Calculated properties

CdZn4S5 (R3m) was studied in optB86b-vdW+U, where its computed Eg equals 1.72 eV. When CdZn4S5 (alloy, F-43m) is measured, the band gap is 3.25 eV (film, 190 nm, optical absorption). MoWS4 (R3m) was studied in hybrid DFT (HSE06), where its computed Eg equals 1.32 eV. Experimentally, Mo0.5W0.5S2 (R3m) has a band gap of 2.2 eV (nanostructure, 1 layer, 295 K, scanning tunnelling spectroscopy). Within r2SCANh, RbSnInBr4Cl2 (C2) (-2.4% biaxial strain in the (001) plane) is found to have a computed Eg of 3.03 eV. Within hybrid DFT (HSE06), NiAu (R-3m) is found to have a computed Eg of 0.00 eV. Within MS-PBEl, V2NSb (P63/mmc) is found to have a computed Eg of 0.00 eV. Sn5S2Se2Te (R3m) (under biaxial strain of -1.2% in the (10-10) plane) was studied in DFT-PBEsol, where its computed Eg equals 0.00 eV. Within DFT (LDA), GaCoTi2 (F-43m) is found to have a computed Eg of 0.00 eV. GaAuSe2O8 (C2/m) was studied in HSE12s, where its computed Eg equals 3.30 eV. Hf2TiTe6 (P-3m1) was studied in vdW-DF2, where its computed Eg equals 0.00 eV. Ag2ScY (P4/mmm) was studied in DFT (r2SCAN), where its computed Eg equals 0.00 eV. LiSnAs (R-3m) was studied in B1WC, where its computed Eg equals 0.32 eV. Al4NAsSb2 (R3m) was studied in DFT (r2SCAN), where its computed Eg equals 0.00 eV. MgS (P42/mnm) was studied in hybrid DFT (HSE06), where its computed Eg equals 4.48 eV. Within hybrid DFT (HSE06), Mo5Ta (P2/m) (+2% strain along [100], no Poisson relaxation) is found to have a computed Eg of 0.00 eV. Within HSE12s, FeLaGe (I41md) (remark: not the ground state) is found to have a computed Eg of 0.00 eV. Within vdW-DF-C09, B19 TiNi (Pmma) is found to have a computed Eg of 0.00 eV. As measured, TiNi (austenite, Pm-3m) has a band gap of 0 eV (metallic, no gap). Within r2SCAN+rVV10, PtHf2Se3STe2 (Cm) is found to have a computed Eg of 0.30 eV. Within hybrid DFT (HSE06), LiO2 (P21/c) is found to have a computed Eg of 2.08 eV. Within rSCAN, Zr2HfC3 (P3m1) (under biaxial strain of +1.6% in the (0001) plane, other dimensions fixed) is found to have a computed Eg of 0.61 eV. Within HSE12s, VMoC (I-42d) is found to have a computed Eg of 0.00 eV. Measurements on VMoC (hexagonal) find a band gap of 0 eV (a metal, no gap). MgNaAsO4 (I-4) (pressurized to 20 GPa) was studied in HISS, where its computed Eg equals 7.27 eV. Within hybrid DFT (HSE06), Mg3W2N6 (I4/mmm) is found to have a computed Eg of 0.00 eV. GePb3C3Sn (Pmm2) was studied in hybrid DFT (HSE06), where its computed Eg equals 0.00 eV. Zn5S3Te2 (C2) (-1.5% uniaxial strain parallel to [010]) was studied in hybrid DFT (HSE06), where its computed Eg equals 2.51 eV. Within hybrid DFT (HSE06), cubic perovskite TaKO3 (-1% uniaxial strain parallel to [111]) is found to have a computed Eg of 3.48 eV. In the lab, TaKO3 (Pm-3m) shows a band gap of 3.5 eV (n-type). Within DFT (LDA), K3GeSe3 (C2/m) (under biaxial strain of -1.2% in the (010) plane) is found to have a computed Eg of 1.95 eV. MgPtPdSi (F-43m) was studied in HSEsol, where its computed Eg equals 0.00 eV. MgSr2As2 (Cmc21) was studied in hybrid DFT (HSE06), where its computed Eg equals 1.85 eV. Ga2Na2SSe3 (R3m) was studied in HSE06+D3(BJ), where its computed Eg equals 0.00 eV. Cu3Ag (I4/mmm) (on the lattice of Pd3Ag) was studied in DFT-PBEsol, where its computed Eg equals 0.00 eV. Within hybrid DFT (HSE06), PdRb2H2 (I4/mmm) is found to have a computed Eg of 1.76 eV. anatase-type ZrO2 (under biaxial strain of +1.2% in the (110) plane) was studied in DFT (LDA), where its computed Eg equals 3.86 eV. Experiment gives unstrained ZrO2 (phase not stated) a band gap of 5.8 eV (indirect).